yttrium scandium indium nitride (YSc2InN4) [I4/mmm, #139] / DFT-PBEsol / K0: 189 GPa
Li2CO3 [C2/c, #15] / PBEsol+D3(BJ) (remark: doubtful: it relaxed to a cell whose proportions differ from the given one's by over 8%) / me*: 2.82 m0
ordered RbTa0.5Nb0.5O3 [Pm, #6] / DFT-r2SCAN / me*: 0.58 m0
palladium tin silicide (Pd4Sn2Si3) [Amm2, #38] / DFT-r2SCAN / formation enthalpy: -0.2 eV/atom
H2CdO2 [P-3m1, #164], +1% biaxial strain in the (0001) plane, other dimensions held / HSE06@PBE / calculated Eg (direct): 3.682 eV
SnPt2S2Te3Se, two-dimensional structure, +1.2% uniaxial strain along a shortest lattice vector / vdW-DF-cx / directionally averaged hole effective mass (harmonic mean): 0.854 m0
9R-ZnS [R3m] / Stillinger-Weber (force field) / shear modulus (VRH average): 22.30 GPa / aggregate Young's modulus Y (VRH): 61.21 GPa / elastic stiffness coefficient c11: 111.5 GPa / elastic stiffness coefficient c12: 65.27 GPa / elastic stiffness coefficient c13: 63.49 GPa / elastic stiffness coefficient c33: 111.8 GPa [expt.: ZnS (sphalerite, F-43m): shear modulus 32.3 GPa; ZnS (zincblende, F-43m): Young's modulus 75 GPa]
Hf5Zr2N7 [C2/m], +2% biaxial strain in the (010) plane / DFT-PBE / lattice parameter along the a axis: 14.33 Å / unit-cell parameter b: 3.179 Å / length of lattice vector c: 8.056 Å / volumetric mass density: 11.44 g cm⁻³ / ⟨dNN⟩: 2.275 Å / distance from hafnium to the closest atom in its first coordination shell: 2.254 Å
copper manganese sulfide (CuMnS2) [R-3m, #166] / SevenNet-0 (machine-learned potential) (remark: not the ground state) / elastic stiffness coefficient c11: 96.36 GPa / elastic stiffness coefficient c12: 60.79 GPa / elastic stiffness coefficient c13: 53.51 GPa / elastic stiffness coefficient c33: 112.2 GPa / elastic stiffness coefficient c44: -17.29 GPa
potassium chloride (KCl), -1.2% biaxial strain in the (001) plane / PBE+D3(BJ) / V/N: 30 Å³ per atom [expt.: unstrained KCl (Fm-3m): volume 31.08 Å³/atom (298 K, diffraction)]
delafossite CuInO2 [R-3m, #166], +2.25% biaxial strain in the (0001) plane, other dimensions held / DFT-r2SCAN / calculated Eg (direct): 1.018 eV
cobalt copper antimonide (Co3Cu3Sb2) [P4mm, #99] / PET-OMat-S (machine-learned potential) / formation enthalpy: 0.1 eV/atom
half-Heusler YPdBi, +1% uniaxial strain along [110] / DFT-r2SCAN / V/N: 25 Å³ per atom
GeGa2S4 [R-3m, #166] / rev-vdW-DF2 / average DOS within approximately ±0.2 eV of the Fermi level: 0.145 states/eV per atom
ordered Cd0.5Zn0.5In2O4 [F-43m, #216] / MACE-MPA-0+D3(BJ) (machine-learned potential) (remark: without LO-TO splitting) / top zone-centre optical mode: 613 cm-1
SiGe2C [P-4m2], +0.5% uniaxial strain along [100] / DFT-PBE / V/N: 17 Å³ per atom
GeSb2S2Te2 [R3m, #160], +3% biaxial strain in the (0001) plane / rev-vdW-DF2 / ΔE vs. the undeformed cell: 12.09 meV per atom / mean in-plane stress σ∥ (positive = tensile): 2.340 GPa
rubidium potassium mercury oxide (RbKHgO2) [I4mm, #107] / PBE0@PBE / calculated Eg (direct): 4.292 eV
ordered Ge0.875Sn0.125 [P3m1, #156] / DFT-PBE / formation enthalpy: 0.0 eV/atom
YAlSe3 [R-3c] / PW91 (remark: doubtful: it includes the strain energy of another functional's geometry) / formation enthalpy: -1.2 eV/atom
TaW3S2Se6 [Pm, #6], -0.75% uniaxial strain along [001] / GFN1-xTB (tight binding) / average DOS within approximately ±0.4 eV of the Fermi level: 0.271 states/eV per atom / ΔE vs. the undeformed cell: 0.259 meV per atom / axial stress under uniaxial loading (tensile positive): -0.683 GPa
rock-salt CsCl [Fm-3m, #225], at 2 GPa / HSE06@PBE / calculated electronic band gap: 6.4 eV [expt.: CsCl (Pm-3m) at ambient pressure: band gap 8.3 eV]
Ba2SrSn3O9 [Cmmm] / DFT-PBEsol / V/N: 14 Å³ per atom
CaMg [Pm-3m] / DFT-PBEsol / formation enthalpy: -0.1 eV/atom